First-principles data

1. ZrSnS4 [P-3m1], Ti substituting for Zr, 1 in 4: r²SCAN+D3(BJ) energy of substitution 1.12 eV
2. PtPdSi2 [Pmn21], (100) surface, 7.1 Å film: SevenNet-0 (machine-learned potential) E_surf 0.86 J m-2
3. Cd3S2Se [P3m1]: DFT-PBE a 4.249 Å, c-axis lattice parameter 20.78 Å
4. Ti3NbN4 [P4/mmm], (110) facet, 10.8 Å film: DFT-PBE E_surf 1.16 J m-2
5. K2Ag4Cl4IBr [Pm]: PET-OMat-S+D3(BJ) (machine-learned potential) E_form -1.05 eV/atom
6. InAlBAs3 [P3m1], cadmium replacing indium, 1 in 4: MACE-MPA-0 (machine-learned potential) energy of substitution 0.16 eV
7. IrRuSe4 [P21/c]: HSE03 calculated E_gap 0.00 eV
8. Mg8S3O5 [C2]: MACE-MPA-0 (machine-learned potential) E_form -2.08 eV/atom
9. WGeSi [I4mm], aluminum replacing silicon, 1 in 9: DFT-PBE D(E) averaged from about 0.4 eV below to about 0.4 eV above EF 0.213 states/eV per atom
10. Li16Nb2N8O [R-3]: mBJ calculated largest Eg near the Fermi energy 4.470 eV, calculated gap between the highest occupied and lowest unoccupied levels 4.470 eV
11. InTe [R3m], sheet, 1 layer: HSE06@PBE calculated E_gap 2.23 eV; vs measured: InTe (P63/mmc): band gap = 2.1 eV (film, 1 layer, scanning tunnelling spectroscopy)
12. YSc2N3 [P-3m1], (10-10) facet, 5.6 Å film: PW91 D(E) averaged from about 0.2 eV below to about 0.2 eV above EF 0.401 states/eV per atom